Lattice constant a, by material and method

### Fe2P (P-62m)
| source | value | notes |
|---|---|---|
| revPBE+D3 | 5.719 Å | calculated |
| BLYP | 5.891 Å | calculated |
| DFT-PBE | 5.801 Å | calculated |
| DFT-PBEsol | 5.715 Å | calculated |
| r²SCANh | 6.064 Å | calculated |
| DFT (r2SCAN) | 5.78 Å | calculated |
| DFT (LDA) | 5.564 Å | calculated |
| revTPSS | 5.736 Å | calculated |
| expt. | 5.864 Å | C22 type, X-ray diffraction |
| expt. | 5.865 Å | Fe2P type |
| expt. | 5.852 Å | - |

### B2 VRu (Pm-3m)
| source | value | notes |
|---|---|---|
| DFT-PBE | 3.006 Å | calculated |
| DFT-PBEsol | 2.971 Å | calculated |
| DFT (r2SCAN) | 2.986 Å | calculated |
| DFT (LDA) | 2.948 Å | calculated |
| expt. | 2.99 Å | diffraction |
| expt. | 3 Å | diffraction |
| expt. | 3.003 Å | polycrystal, X-ray diffraction |

### TbNi10Si2 (P4/nmm)
| source | value | notes |
|---|---|---|
| DFT-PBE | 8.166 Å | calculated |
| expt. | 8.197 Å | diffraction |

### Na2MoO4 (Fd-3m)
| source | value | notes |
|---|---|---|
| DFT-PBE | 9.217 Å | calculated |
| r²SCAN+rVV10 | 9.016 Å | calculated |
| r²SCAN0 | 9.023 Å | calculated |
| DFT (LDA) | 8.908 Å | calculated |
| r²SCAN+D3 | 9.012 Å | calculated |
| DFT (r2SCAN) | 9.067 Å | calculated |
| PBE0 | 9.115 Å | calculated |
| DFT-PBEsol | 9.09 Å | calculated |
| expt. | 9.108 Å | spinel, 298 K |
| expt. | 9.12 Å | spinel |
| expt. | 9.109 Å | 298 K, time-of-flight neutron powder diffraction |

### Ba2Sb (I4/mmm)
| source | value | notes |
|---|---|---|
| DFT-PBE | 5.288 Å | calculated |
| DFT-PBEsol | 5.114 Å | calculated |
| DFT (r2SCAN) | 5.244 Å | calculated |
| expt. | 5.22 Å | La2Sb type, X-ray diffraction |

### Nb2Se8I (I422)
| source | value | notes |
|---|---|---|
| DFT-PBE | 9.796 Å | calculated |
| DFT-PBEsol | 9.432 Å | calculated |
| expt. | 9.515 Å | (TaSe4)2I type, single crystal, X-ray diffraction |

### AgBC4N4 (P-43m)
| source | value | notes |
|---|---|---|
| DFT (r2SCAN) | 5.744 Å | calculated |
| hybrid DFT (HSE06) | 5.783 Å | calculated |
| DFT-PBEsol | 5.685 Å | calculated |
| expt. | 5.732 Å | single crystal, single-crystal X-ray diffraction |

### B2 HfRu (Pm-3m)
| source | value | notes |
|---|---|---|
| DFT-PBE | 3.242 Å | calculated |
| DFT (LDA) | 3.18 Å | calculated |
| rev-vdW-DF2 | 3.224 Å | calculated |
| r²SCANh | 3.228 Å | calculated |
| hybrid DFT (HSE06) | 3.218 Å | calculated |
| revPBE | 3.263 Å | calculated |
| PBE0 | 3.231 Å | calculated |
| DFT-PBEsol | 3.206 Å | calculated |
| expt. | 3.225 Å | diffraction |

### L21 InLaAg2
| source | value | notes |
|---|---|---|
| DFT-PBE | 7.25 Å | calculated |
| DFT-PBEsol | 7.105 Å | calculated |
| DFT (r2SCAN) | 7.2 Å | calculated |
| expt. | 7.156 Å | diffraction |

### LaZn2Al2 (I4/mmm)
| source | value | notes |
|---|---|---|
| DFT-PBEsol | 4.214 Å | calculated |
| DFT (r2SCAN) | 4.246 Å | calculated |
| expt. | 4.292 Å | diffraction |

### Ce2InGe2 (P4/mbm)
| source | value | notes |
|---|---|---|
| DFT-PBEsol | 7.328 Å | calculated |
| expt. | 7.563 Å | diffraction |

### NiAs-type PtBi
| source | value | notes |
|---|---|---|
| DFT (r2SCAN) | 4.383 Å | calculated |
| DFT (LDA) | 4.337 Å | calculated |
| DFT-PBEsol | 4.365 Å | calculated |
| DFT-PBE | 4.429 Å | calculated |
| expt. | 4.315 Å | NiAs type, powder, 298 K, X-ray diffraction |
| expt. | 4.31 Å | NiAs type |